DFT results

SnSiO4 [P2] / r2SCAN meta-GGA (remark: doubtful: it includes the strain energy of another functional's geometry) / enthalpy of formation -2.18 eV atom⁻¹
HfTi2NbN4 [P2/m] / DFT-LDA (remark: doubtful: it includes the strain energy of another functional's geometry) / enthalpy of formation -1.97 eV atom⁻¹
Hf2CTa [Imm2] / DFT (PBEsol) / enthalpy of formation -0.14 eV atom⁻¹
Pb2Si3Ge5 [I-4m2] / DFT (PBEsol) / enthalpy of formation 0.19 eV atom⁻¹
In2Ga2PAs3 [R3m] / PET-OMat-S (machine-learned potential) / enthalpy of formation -0.27 eV atom⁻¹
Al4HfTiO10 [Amm2] / MACE-MPA-0+D3(BJ) (machine-learned potential) / enthalpy of formation -3.30 eV atom⁻¹
ScSbGe2Te2 [P4mm] / r2SCAN meta-GGA (remark: doubtful: it includes the strain energy of another functional's geometry) / enthalpy of formation -0.28 eV atom⁻¹
TaMo2 [I4/mmm] / rSCAN (remark: doubtful: it includes the strain energy of another functional's geometry) / enthalpy of formation -0.18 eV atom⁻¹
Janus SnSSe / MACE-MPA-0 (machine-learned potential) (remark: doubtful: it includes the strain energy of another functional's geometry) / enthalpy of formation -0.35 eV atom⁻¹
CuSe (copper(II) selenide) [P63mc] / vdW-DF-cx / enthalpy of formation 0.05 eV atom⁻¹; vs observed: CuSe (α, P63/mmc): formation enthalpy -39.5 kJ/mol (298.15 K, direct synthesis calorimetry)
Sc2AlN3 [P4/mmm] / DFT-LDA (remark: doubtful: it includes the strain energy of another functional's geometry) / enthalpy of formation -1.96 eV atom⁻¹
KSrVO4 (potassium strontium vanadate) [P212121] / PBE+U / enthalpy of formation -2.79 eV atom⁻¹
CdI2-type magnesium iodide / SevenNet-0+D3(BJ) (machine-learned potential) / enthalpy of formation -1.38 eV atom⁻¹; vs observed: formation enthalpy -366.94 kJ/mol (298 K)
LiNbO3 [R3], R3 order with 43% unlike pairs / TPSS (remark: doubtful: it includes the strain energy of another functional's geometry) / enthalpy of formation -2.31 eV atom⁻¹; vs observed: LiNbO3 (rhombohedral, R3c): formation enthalpy -1342 kJ/mol (powder, 298 K, oxide melt solution calorimetry with thermochemical cycle)
Ga2Se3 [R-3m] / PBE+D3(BJ) / enthalpy of formation -0.45 eV atom⁻¹; vs observed: Ga2Se3 (phase not stated): formation enthalpy -405.85 kJ/mol (298 K)
InGa3AlSb5 [R3m] / PET-OMAD-S+D3(BJ) (machine-learned potential) / enthalpy of formation -0.03 eV atom⁻¹
TiSiC2 [P63mc] / DFT (PBEsol) (remark: doubtful: it includes the strain energy of another functional's geometry) / enthalpy of formation -0.07 eV atom⁻¹
Na2SiO3 (sodium metasilicate) [Cmc21] / r2SCAN+D3(BJ) (remark: doubtful: it includes the strain energy of another functional's geometry) / enthalpy of formation -2.55 eV atom⁻¹; vs observed: formation enthalpy -1563.1 kJ/mol (298 K)
InGaN2 [R-3m] / PET-OMat-S (machine-learned potential) / enthalpy of formation 0.16 eV atom⁻¹
V3NbC3Si [Immm] / PET-OMAD-S (machine-learned potential) / enthalpy of formation -0.07 eV atom⁻¹
ScGaN2 [P3m1] / PET-OMat-S (machine-learned potential) / enthalpy of formation -1.05 eV atom⁻¹
TiIr2NiSi4 [Pm] / r2SCAN meta-GGA (remark: doubtful: it includes the strain energy of another functional's geometry) / enthalpy of formation -0.41 eV atom⁻¹
KSrI3 [P4/mbm] / PET-OMAD-S (machine-learned potential) / enthalpy of formation -1.71 eV atom⁻¹
PtRu5 [P-3m1] / DFT (PBEsol) / enthalpy of formation 0.08 eV atom⁻¹